Calculated properties

Task: estimate the r²SCAN result for La₃Sb₂Se₃ in P2₁/m.
Answer: magnetic moment per atom 0.00 μ_B/atom

Q: What does r2SCAN+U give for the neutral molybdenum vacancy in MoY₃O₇ in C222₁?
A: The vacancy-induced change in total magnetic moment is -6 Bohr magnetons.

Q: What does r²SCAN give for WCdCa₅O₆F₆ (011) in P1?
A: The surface energy σ is 0.79 J/m².

Q: What does r2SCAN+U give for MgNiSb2O7 in P-1?
A: The E_f is -1.84 eV/atom.

Task: estimate the r²SCAN result for cubic SrF2 in Fm-3m.
Answer: electronic contribution to the dielectric constant from r2SCAN 2.16
Measurements on SrF2 (Fm-3m) find an electronic permittivity of 2.07 (on a single crystal).

Task: estimate the r2SCAN+rVV10 result for RuSc₃Br₄ in I4₁/a.
Answer: max. atomic moment 0.11 Bohr magnetons, volume magnetization μ0M 0.03 T, magnitude of the spin polarization at the Fermi level 68 % and energy advantage of parallel spin alignment over the best alternative arrangement 5 meV per magnetic atom

Q: What does r²SCAN give for Ga₄BeCuIr₆ (100) in P4mm?
A: The surface energy σ is 1.99 J/m².

Task: estimate the r2SCAN+rVV10 result for PaLiO₃ in C222₁.
Answer: average volume per atom 11.4 Å³ per atom